Benchmark for CuTh2(PO4)3 (C2/c)

Volume
- calculated, r²SCAN: 13.87 Å³/atom
- experiment: 13.72 Å³/atom (diffraction)